Compound	Symmetry	Case	Theory	Result	experimental value
O₂Sc	C2/m, No. 12	(001) biaxial strain, ε = -1.2%	SevenNet-l3i5+D3(BJ) (machine-learned potential)	E(ε) − E(0) 2.695 meV per atom; ⟨σ∥⟩ (tension positive) -3.449 GPa	-
O₆Si₂Ti	C2, No. 5	-	r2SCAN	calculated electronic band gap 4.77 eV	-
Cl₃FeRb	Pm3̄m, No. 221	-	MACE-MPA-0 (machine-learned potential)	K0 41 GPa	-
SrInAlS4	P4/nbm	-	HSE06	electron effective mass 0.34 m₀	-
CdPo	F4̄3m, No. 216	-	PBEsol+SOC	volume per atom 38.1 Å³ per atom	volume = 37.01 Å³/atom (diffraction)
CuNi₃Pt₄	P4/mmm, No. 123	external pressure of 2.5 GPa	HSE06	magnetic moment per atom 0.58 μB per atom	-
Ge₂SbScTe₅	P3m1, No. 156	-	LDA	reciprocal of the direction-averaged inverse hole effective mass 0.195 m₀	-
Cr₂FePt₉	P4/mmm, No. 123	-	BEEF-vdW	N(E) within ~0.4 eV of EF 1.145 states/eV per atom; spin polarization near the Fermi level 29.10 %; highest spin moment of any atom 3.315 Bohr magnetons	-
Sb₂Te₃	P3̄m1, No. 164	uniaxial strain ε = +3% along [11̄00]	GW (G0W0 from r2SCAN)	calculated min. direct gap 0.489 eV	-
AsGaInSb	P3m1, No. 156	-	r2SCAN	calculated electronic band gap 0.00 eV	-
GeMgS₂	P4/mmm, No. 123	-	r2SCAN	calculated electronic band gap 0.00 eV	-
Cd₆Mg₂S₅Se₃	P3m1, No. 156	-	rMS-RPBEl	electron effective mass 0.16 m₀	-